Calculations on ScNbO4 (P-4m2, No. 115) with DFT-PBE yield a volume of 10.8 Å³ per atom.

With DFT (LDA), we obtain for GeSiO4 (C2) (-2% biaxial strain in the (001) plane) a volume of 13.8 Å³ per atom.

Calculations on LiSrTiH6 (F-43m, No. 216) (-1% uniaxial deformation along [111]) with DFT-PBEsol yield a volume of 12.0 Å³ per atom.

With GFN1-xTB (tight binding), we obtain for ordered Sn0.125Si0.375Ge0.5 (R3m, No. 160) ((10-10)-plane biaxial strain: -2.4%) a volume of 23.6 Å³ per atom.

Calculations on BN (P-6m2, No. 187) with GFN1-xTB (tight binding) yield a volume of 9.3 Å³ per atom. When BN (F-43m) is measured, the volume is 5.91 Å³/atom (diffraction).

Calculations on CoCu3 (R-3m, No. 166) ((11-20)-plane biaxial strain: -4.5%) with MEAM (force field) yield a volume of 11.2 Å³ per atom.

Calculations on ordered In0.5Sc0.5N (P3m1, No. 156) (3 GPa) with DFT (LDA) yield a volume of 14.2 Å³ per atom.

With CHGNet 0.3.0 (machine-learned potential), we obtain for Na6S5O (P31m) (-1% biaxial strain in the (0001) plane) (remark: doubtful: it relaxed to a cell whose proportions differ from the given one's by over 8%) a volume of 21.2 Å³ per atom.

Calculations on Ga2AlP2N (P3m1, No. 156) ((11-20)-plane biaxial strain: -1.5%) with PBE+D3(BJ) yield a volume of 17.0 Å³ per atom.

With DFT-PBEsol, we obtain for LaScAl2O6 (Imm2, No. 44) ((010)-plane biaxial strain: +3%) a volume of 10.6 Å³ per atom.

With PBE+U, we obtain for RbKV2F10 (Pmc21, No. 26) a volume of 16.5 Å³ per atom.

Calculations on WTaS2Se2 (Pm, No. 6) with PBE+D3(BJ) yield a volume of 19.3 Å³ per atom.